Calculated properties

## CuAu-type In0.5Ga0.5As, [110] axis strained uniaxially by +1%
PBEsol results
lattice constant a: 4.159 Å
cell parameter along the c axis: 5.882 Å
volumetric mass density: 5.459 g/cc
avg. NN distance rNN: 2.515 Å
minimum distance from Ga to its nearest neighbors: 2.481 Å
longest Ga–X distance (X = first-shell neighbor): 2.481 Å

## ordered In0.5Al1.5O3 (space group R32), ordering with R3 symmetry, 38% of pairs unlike
PBEsol results
formation energy from the elements: -2.7 eV per atom

## SnPtS4 (space group P2/m), -2.25% biaxial strain in the (001) plane, other dimensions held
LDA results
computed direct band gap: 0.821 eV

## Si2CGe (space group R3m)
PBE results
mean density of states in a window of roughly ±0.2 eV centred on EF: 0.217 states/eV per atom

## WNbMo2 (space group P2/m)
SevenNet-l3i5 (machine-learned potential) results
remark: without LO-TO splitting
ω_max(Γ): 219 cm-1

## alpha-Sr2VO4 (space group I4/mmm), -1.5% (110) biaxial strain
r2SCAN results
net magnetization: 0.1 Bohr magnetons per atom

## MoP (space group P63/mmc), -1.5% (10-10) biaxial strain
PET-MAD-S 1.6 (machine-learned potential) results
average volume per atom: 14 Å3/atom
experimental value: unstrained MoP (P-6m2): volume 14.35 Å³/atom (diffraction)

## Mg4HgTe5 (space group Imm2)
LDA results
remark: doubtful: the cell isn't fully relaxed
bulk modulus B: 38 GPa

## ordered In0.5Al0.5As0.5Sb0.5 (space group Pm)
SevenNet-0 (machine-learned potential) results
average volume per atom: 30 Å3/atom

## HfZrSe4 (space group P-4m2)
PBEsol results
volumetric mass density: 7.020 g/cc
avg. NN distance rNN: 2.661 Å
lattice constant a: 4.572 Å
cell parameter along the c axis: 6.625 Å
average Se-site bond length (2 nearest neighbors): 2.661 Å

## ordered InP0.25As0.75 (space group P-43m)
r2SCAN results
frequency of the lowest Γ-point optical mode (negative values denote imaginary frequencies): 55.73 cm-1

## PbTiO2Se (space group P4/mmm), on the lattice of PbTiO2S
MACE-MPA-0 (machine-learned potential) results
stiffness matrix element C44: 25.85 GPa
Hill-averaged Poisson ratio: 0.310
polycrystalline longitudinal sound velocity: 5.244 km/s
vt (polycrystal): 2.752 km/s
Debye temperature ΘD from the average sound velocity: 366.4 K